Computed values

[HSE] SrCa2NP in P4/mmm: theoretical density = 3.134 g/cm³, mean nearest-neighbor separation = 2.592 Å, length of lattice vector a = 4.732 Å, c-axis lattice parameter = 5.034 Å, average of the 12 shortest interatomic distances from the P site = 3.418 Å
[r²SCAN] trigonal C1 Hf1 Nb1 Zn1 in P-3m1: theoretical density = 9.399 g/cm³, mean nearest-neighbor separation = 2.384 Å, length of lattice vector a = 3.204 Å, c-axis lattice parameter = 13.86 Å, average of the 12 shortest interatomic distances from the Zn site = 3.054 Å
[r²SCAN] orthorhombic Al2 Nb1 Rh4 Ti1 in Pmm2: theoretical density = 8.573 g/cm³, mean nearest-neighbor separation = 2.578 Å, length of lattice vector a = 3.868 Å, length of lattice vector b = 4.025 Å, c-axis lattice parameter = 7.545 Å, average of the 12 shortest interatomic distances from the Rh site = 2.750 Å
[r²SCAN] orthorhombic Ru1 Si1 Ti1 in Pnma: theoretical density = 6.783 g/cm³, mean nearest-neighbor separation = 2.486 Å, length of lattice vector a = 6.124 Å, length of lattice vector b = 3.974 Å, c-axis lattice parameter = 7.123 Å, average of the 12 shortest interatomic distances from the Ru site = 2.723 Å
[r²SCAN] trigonal Cd5 Hg1 S4 Te2 in P3m1: theoretical density = 5.553 g/cm³, mean nearest-neighbor separation = 2.614 Å, length of lattice vector a = 4.323 Å, c-axis lattice parameter = 21.18 Å, average of the 4 shortest interatomic distances from the Hg site = 2.601 Å
[r²SCAN] CaAcGaO4 in I4mm: theoretical density = 7.096 g/cm³, mean nearest-neighbor separation = 2.100 Å, length of lattice vector a = 3.799 Å, c-axis lattice parameter = 13.00 Å, average of the 9 shortest interatomic distances from the Ca site = 2.631 Å
[r²SCAN] cubic ordered Sn₀.₇₅Ge₀.₂₅Te in Pm-3m: theoretical density = 6.331 g/cm³, mean nearest-neighbor separation = 3.134 Å, length of lattice vector a = 6.269 Å, average nearest-neighbor distance around Sn (CN = 6) = 3.134 Å, average nearest-neighbor distance around Ge (CN = 6) = 3.134 Å
[r²SCAN] Al6Si5 in R-3c: theoretical density = 2.369 g/cm³, mean nearest-neighbor separation = 2.466 Å, length of lattice vector a = 11.30 Å, c-axis lattice parameter = 11.50 Å, average first-shell bond length around the Si site = 2.528 Å
[r²SCAN] W2MnRu in Fm-3m: theoretical density = 15.05 g/cm³, mean nearest-neighbor separation = 2.657 Å, length of lattice vector a = 6.137 Å, average of the 8 shortest interatomic distances from the W site = 2.657 Å
[r²SCAN] rhombohedral Cd3 Mg2 S1 Te4 in R3m: theoretical density = 4.750 g/cm³, mean nearest-neighbor separation = 2.711 Å, length of lattice vector a = 4.517 Å, average of the 4 shortest interatomic distances from the Mg site = 2.737 Å
[HSE] rhombohedral ordered Ba₀.₈Ca₀.₂S in R-3m: theoretical density = 4.040 g/cm³, mean nearest-neighbor separation = 3.118 Å, length of lattice vector a = 4.428 Å, c-axis lattice parameter = 54.44 Å, average of the 6 shortest interatomic distances from the S site = 3.137 Å
[GGA-PBEsol] trigonal cadmium diarsenide in P-3m1: theoretical density = 6.827 g/cm³, mean nearest-neighbor separation = 2.692 Å, length of lattice vector a = 3.723 Å, c-axis lattice parameter = 5.315 Å, average of the 6 shortest interatomic distances from the Cd site = 2.890 Å [observed: CdAs2 (tetragonal, I4122): density 5.8 g/cm³]
[r²SCAN] trigonal Au9 Hf2 Ti1 in P-3m1: theoretical density = 16.56 g/cm³, mean nearest-neighbor separation = 2.940 Å, length of lattice vector a = 5.908 Å, c-axis lattice parameter = 7.223 Å, average nearest-neighbor distance around Ti (CN = 12) = 2.951 Å, average nearest-neighbor distance around Hf (CN = 12) = 2.953 Å
[r²SCAN] YZrIn4 in F-43m: theoretical density = 7.512 g/cm³, mean nearest-neighbor separation = 3.088 Å, length of lattice vector a = 8.269 Å, average of the 6 shortest interatomic distances from the In site = 2.923 Å
[HSE] tetragonal Hg1 Mg1 Te4 Zn2 in P-4m2: theoretical density = 5.670 g/cm³, mean nearest-neighbor separation = 2.711 Å, length of lattice vector a = 4.467 Å, c-axis lattice parameter = 12.71 Å, average of the 4 shortest interatomic distances from the Mg site = 2.786 Å
[r²SCAN] tetragonal Au1 La1 Pt2 in P4/mmm: theoretical density = 15.43 g/cm³, mean nearest-neighbor separation = 3.003 Å, length of lattice vector a = 4.338 Å, c-axis lattice parameter = 4.153 Å, average of the 12 shortest interatomic distances from the Pt site = 3.024 Å
[r²SCAN] tetragonal Ag1 Au1 Cs3 I1 in I4/mmm: theoretical density = 5.214 g/cm³, mean nearest-neighbor separation = 3.830 Å, length of lattice vector a = 6.310 Å, c-axis lattice parameter = 26.57 Å, average nearest-neighbor distance around Au (CN = 14) = 4.081 Å, average nearest-neighbor distance around Ag (CN = 14) = 4.081 Å
[r²SCAN] triclinic Hf5 In3 Mg3 Zr1 in P-1: theoretical density = 9.092 g/cm³, c-axis lattice parameter = 7.616 Å, average nearest-neighbor distance around Zr (CN = 12) = 3.118 Å, average nearest-neighbor distance around Hf (CN = 12) = 3.112 Å
[r²SCAN] MgZn3S2SeTe in Pm: theoretical density = 4.368 g/cm³, mean nearest-neighbor separation = 2.422 Å, length of lattice vector a = 6.636 Å, length of lattice vector b = 4.012 Å, c-axis lattice parameter = 7.013 Å, conventional-cell β = 90.60 deg
[r²SCAN] cubic Fe3 Ir1 N1 in Pm-3m (remark: doubtful: two programs disagree under PBEsol): theoretical density = 10.99 g/cm³
[r²SCAN+rVV10] hexagonal boron monoselenide in P6₃/mmc: theoretical density = 5.597 g/cm³, mean nearest-neighbor separation = 2.373 Å, length of lattice vector a = 3.270 Å, c-axis lattice parameter = 5.752 Å, shortest B nearest-neighbor distance = 2.373 Å
[r²SCAN+rVV10] monoclinic Pd1 S3 Sn1 in C2/m: theoretical density = 4.577 g/cm³, mean nearest-neighbor separation = 2.369 Å, length of lattice vector a = 14.73 Å, length of lattice vector b = 3.596 Å, c-axis lattice parameter = 9.240 Å, conventional-cell β = 107.7 deg
[GGA-PBEsol] LaPdAs2 in R-3m: theoretical density = 7.936 g/cm³, mean nearest-neighbor separation = 2.722 Å, length of lattice vector a = 4.299 Å, c-axis lattice parameter = 15.50 Å, average of the 6 shortest interatomic distances from the Pd site = 2.616 Å
[HSE] triclinic Mn1 S2 Sc2 Se2 in P1: theoretical density = 3.130 g/cm³, length of lattice vector a = 5.744 Å, length of lattice vector b = 5.802 Å, c-axis lattice parameter = 7.098 Å, average of the 4 shortest interatomic distances from the Sc site = 2.508 Å
[r²SCAN] rhombohedral Ba2 Li3 P3 Sr1 in R32: theoretical density = 3.585 g/cm³, mean nearest-neighbor separation = 2.781 Å, length of lattice vector a = 7.582 Å, c-axis lattice parameter = 13.29 Å, average nearest-neighbor distance around Sr (CN = 12) = 3.355 Å, average nearest-neighbor distance around Ba (CN = 12) = 3.363 Å
[r²SCAN] MgBePb2P2As2 in P1: theoretical density = 5.520 g/cm³, mean nearest-neighbor separation = 2.369 Å, length of lattice vector a = 5.786 Å, length of lattice vector b = 5.791 Å, c-axis lattice parameter = 7.173 Å, average nearest-neighbor distance around Pb (CN = 4) = 2.678 Å
[r²SCAN] half-Heusler ScPdBi in F-43m: theoretical density = 8.841 g/cm³, mean nearest-neighbor separation = 2.801 Å, length of lattice vector a = 6.469 Å, average of the 4 shortest interatomic distances from the Bi site = 2.801 Å [observed: a = 6.43 Å (half-Heusler (MgAgAs type), single crystal, X-ray diffraction)]
[GGA-PBEsol] tetragonal O1 Pb4 Sb2 in I4/mmm: theoretical density = 9.357 g/cm³, mean nearest-neighbor separation = 2.717 Å, length of lattice vector a = 4.871 Å, c-axis lattice parameter = 16.28 Å, average first-shell bond length around the Pb site = 2.528 Å
[r²SCAN] In2Al2P3Sb in Pmm2: theoretical density = 4.126 g/cm³, mean nearest-neighbor separation = 2.494 Å, length of lattice vector a = 4.121 Å, length of lattice vector b = 4.152 Å, c-axis lattice parameter = 11.72 Å, average of the 4 shortest interatomic distances from the Sb site = 2.685 Å
[r²SCAN] LaScSe3 in Pnma: theoretical density = 5.384 g/cm³, mean nearest-neighbor separation = 2.738 Å, length of lattice vector a = 7.552 Å, length of lattice vector b = 10.06 Å, c-axis lattice parameter = 6.831 Å, average of the 6 shortest interatomic distances from the Sc site = 2.692 Å
[r²SCAN] trigonal Co1 Cu1 Ga2 Ni1 in P3m1: theoretical density = 8.157 g/cm³, mean nearest-neighbor separation = 2.380 Å, length of lattice vector a = 3.928 Å, c-axis lattice parameter = 4.885 Å, average first-shell bond length around the Ga site = 2.466 Å
[HSE] monoclinic Cu2 Ga1 In1 Mg1 S5 in Cm: theoretical density = 3.980 g/cm³, mean nearest-neighbor separation = 2.339 Å, length of lattice vector a = 20.24 Å, length of lattice vector b = 3.871 Å, c-axis lattice parameter = 5.488 Å, conventional-cell β = 105.6 deg